First-principles data

| compound | symmetry | system | experiment | functional | remark | result |
|---|---|---|---|---|---|---|
| KBr | No. 225 | at the lattice parameters of KI | unstrained KBr (Fm-3m): C11 34.2 GPa (293 K), C44 5.05 GPa (adiabatic); unstrained KBr (NaCl type, Fm-3m): C12 5.8 GPa (single crystal, 298 K, adiabatic); unstrained KBr (cubic, Fm-3m): Young's modulus 26.9 GPa (single crystal); unstrained KBr (rocksalt, Fm-3m): shear modulus 7.2 GPa | DFT-PBE | - | Hill shear modulus 4.05 GPa; Young's modulus (Voigt–Reuss–Hill average) 9.22 GPa; elastic constant C11 7.66 GPa; elastic constant C12 2.52 GPa; elastic constant C44 5.50 GPa |
| stishovite (SiO₂) | - | - | shear modulus 220 GPa (stishovite (rutile structure), 298 K, isotropic average), Young's modulus 531 GPa (ultrasonic sound velocities), C11 466 GPa (stishovite, Brillouin scattering), C12 211 GPa (stishovite (rutile structure), 298 K), C13 204 GPa (stishovite, Brillouin scattering) | DFT (LDA) | - | Hill shear modulus 219.8 GPa; Young's modulus (Voigt–Reuss–Hill average) 534.3 GPa; elastic constant C11 450.6 GPa; elastic constant C12 226.2 GPa; elastic constant C13 192.3 GPa |
| IrCu₅ | No. 12 | - | - | SevenNet-0 (machine-learned potential) | - | Hill shear modulus 48.10 GPa; Young's modulus (Voigt–Reuss–Hill average) 131.5 GPa |
| InGa₃Se₄ | No. 156 | - | - | PET-OMat-S+D3(BJ) (machine-learned potential) | - | Hill shear modulus 18.15 GPa; Young's modulus (Voigt–Reuss–Hill average) 45.40 GPa; elastic constant C11 84.00 GPa; elastic constant C12 24.18 GPa; elastic constant C13 10.87 GPa; elastic constant C33 38.18 GPa |
| SnGe | No. 186 | - | - | PET-OMat-S (machine-learned potential) | - | Hill shear modulus 26.82 GPa; Young's modulus (Voigt–Reuss–Hill average) 67.04 GPa; energy per atom referenced to the P3m1 structure -35.98 meV/atom; VRH Poisson's ratio 0.250; empirically estimated Vickers hardness 4.050 GPa; aggregate compressional wave velocity V_P 3.900 km s⁻¹ |
| GaAl4P5 | Imm2 | - | - | MACE-MPA-0 (machine-learned potential) | - | Hill shear modulus 43.60 GPa; Young's modulus (Voigt–Reuss–Hill average) 113.0 GPa; VRH Poisson's ratio 0.296; empirically estimated Vickers hardness 6.584 GPa; aggregate compressional wave velocity V_P 7.521 km s⁻¹; polycrystalline shear wave velocity 4.047 km s⁻¹ |
| FePdB₂ | No. 74 | - | - | PET-OMat-S (machine-learned potential) | - | Hill shear modulus 88.51 GPa; Young's modulus (Voigt–Reuss–Hill average) 236.6 GPa |
| Fe2GaAs | P21 | - | - | MACE-MPA-0 (machine-learned potential) | - | Hill shear modulus 58.42 GPa; Young's modulus (Voigt–Reuss–Hill average) 149.8 GPa; VRH Poisson's ratio 0.282; aggregate compressional wave velocity V_P 4.827 km s⁻¹; polycrystalline shear wave velocity 2.658 km s⁻¹; θ_D from elastic constants 376.4 K |
| hcp Mg | P63/mmc | - | shear modulus 17 GPa (approximate engineering value), Young's modulus 45 GPa (soft), C11 59.74 GPa (single crystal, 298 K, adiabatic, ultrasonic pulse), C12 26.2 GPa (hcp, single crystal, 298 K), C13 21.4 GPa (hexagonal, single crystal, 298 K), C33 58.7 GPa (hexagonal, single crystal) | PET-OMat-S (machine-learned potential) | - | Hill shear modulus 19.68 GPa; Young's modulus (Voigt–Reuss–Hill average) 48.84 GPa; elastic constant C11 59.51 GPa; elastic constant C12 19.12 GPa; elastic constant C13 17.30 GPa; elastic constant C33 56.54 GPa |
| Pb₂Sn₃C₅ | No. 5 | - | - | MACE-MPA-0 (machine-learned potential) | - | Hill shear modulus 39.40 GPa; Young's modulus (Voigt–Reuss–Hill average) 101.8 GPa |
| MgHg3SeTe3 | P4/mmm | - | - | MACE-MPA-0 (machine-learned potential) | - | Hill shear modulus 15.94 GPa; Young's modulus (Voigt–Reuss–Hill average) 42.67 GPa; elastic constant C11 69.35 GPa; elastic constant C12 31.16 GPa; elastic constant C13 31.06 GPa; elastic constant C33 71.16 GPa |
| YGaAlN₃ | No. 8 | - | - | PET-MAD-S 1.6+D3(BJ) (machine-learned potential) | - | Hill shear modulus 75.33 GPa; Young's modulus (Voigt–Reuss–Hill average) 197.2 GPa |
| ScY₂AlO₆ | No. 187 | at the lattice parameters of ScIn₂AlO₆ | - | MACE-MPA-0+D3(BJ) (machine-learned potential) | - | Hill shear modulus 74.67 GPa; Young's modulus (Voigt–Reuss–Hill average) 199.8 GPa; elastic constant C11 307.1 GPa; elastic constant C12 195.8 GPa; elastic constant C13 141.3 GPa; elastic constant C33 286.6 GPa |
| wurtzite ZnSe | No. 186 | - | ZnSe (F-43m): shear modulus 28.5 GPa (polycrystal), Young's modulus 70.9 GPa | DFT-PBEsol | - | Hill shear modulus 28.07 GPa; Young's modulus (Voigt–Reuss–Hill average) 73.56 GPa; elastic constant C11 104.8 GPa; elastic constant C12 49.72 GPa; elastic constant C13 37.42 GPa |
| Cd₂ZnSe₃ | No. 119 | - | - | Stillinger-Weber (force field) | - | Hill shear modulus 29.92 GPa; Young's modulus (Voigt–Reuss–Hill average) 76.48 GPa; elastic constant C11 106.3 GPa; elastic constant C12 29.70 GPa; elastic constant C13 39.42 GPa; elastic constant C33 87.50 GPa |
| Lu₄Bi₃P | No. 221 | at the lattice parameters of Lu₄Sb₃P | - | DFT-PBE | doubtful | Hill shear modulus 45.01 GPa; Young's modulus (Voigt–Reuss–Hill average) 113.2 GPa; elastic constant C11 189.7 GPa; elastic constant C12 22.15 GPa; elastic constant C44 28.91 GPa; VRH Poisson's ratio 0.258 |
| Mg₂Cu₃O₅ | No. 44 | - | - | MACE-MPA-0 (machine-learned potential) | - | Hill shear modulus 33.23 GPa; Young's modulus (Voigt–Reuss–Hill average) 90.97 GPa; VRH Poisson's ratio 0.369; aggregate compressional wave velocity V_P 5.706 km s⁻¹; polycrystalline shear wave velocity 2.603 km s⁻¹; θ_D from elastic constants 395.1 K |
| InS | No. 194 | - | - | PBE+D3(BJ) | - | Hill shear modulus 16.26 GPa; Young's modulus (Voigt–Reuss–Hill average) 41.31 GPa; elastic constant C11 74.16 GPa; elastic constant C12 24.76 GPa; elastic constant C13 13.39 GPa |
| CoCu₃Al₃ | No. 160 | - | - | EAM (force field) | doubtful: it relaxed to a cell whose proportions differ from the given one's by over 8% | Hill shear modulus 27.98 GPa; Young's modulus (Voigt–Reuss–Hill average) 76.09 GPa; elastic constant C11 136.4 GPa; elastic constant C12 68.43 GPa; elastic constant C13 61.05 GPa; elastic constant C33 159.8 GPa |
| Ti3CuAl2 | P2/m | - | - | PET-OMat-S (machine-learned potential) | - | Hill shear modulus 47.77 GPa; Young's modulus (Voigt–Reuss–Hill average) 125.3 GPa; VRH Poisson's ratio 0.311; aggregate compressional wave velocity V_P 6.117 km s⁻¹; polycrystalline shear wave velocity 3.204 km s⁻¹; θ_D from elastic constants 427.7 K |
| MgSnBi₂ | No. 160 | - | - | PET-MAD-S 1.6 (machine-learned potential) | - | Hill shear modulus 10.11 GPa; Young's modulus (Voigt–Reuss–Hill average) 27.18 GPa; elastic constant C11 55.35 GPa; elastic constant C12 31.44 GPa; elastic constant C13 17.25 GPa; elastic constant C33 34.20 GPa |
| BiSbSe₃ | No. 160 | - | - | PET-OMAD-S+D3(BJ) (machine-learned potential) | - | Hill shear modulus 24.69 GPa; Young's modulus (Voigt–Reuss–Hill average) 63.49 GPa; elastic constant C11 81.50 GPa; elastic constant C12 27.39 GPa; elastic constant C13 39.30 GPa; elastic constant C33 69.75 GPa |
| BiFeO₃ | No. 161 | under 5 GPa pressure | BiFeO3 (perovskite, R3c) at ambient pressure: ordered moment 3.7 μB (for Fe, neutron diffraction) | r2SCAN+rVV10 | - | Hill shear modulus 54.39 GPa; Young's modulus (Voigt–Reuss–Hill average) 146.1 GPa; largest atomic spin magnetic moment 3.717 μB; VRH Poisson's ratio 0.343; aggregate compressional wave velocity V_P 5.084 km s⁻¹ |
| MoNb₂CN₂ | No. 156 | - | - | PET-OMAD-S (machine-learned potential) | - | Hill shear modulus 63.46 GPa; Young's modulus (Voigt–Reuss–Hill average) 176.9 GPa; elastic constant C11 416.4 GPa; elastic constant C12 191.7 GPa; elastic constant C13 229.1 GPa; elastic constant C33 360.0 GPa |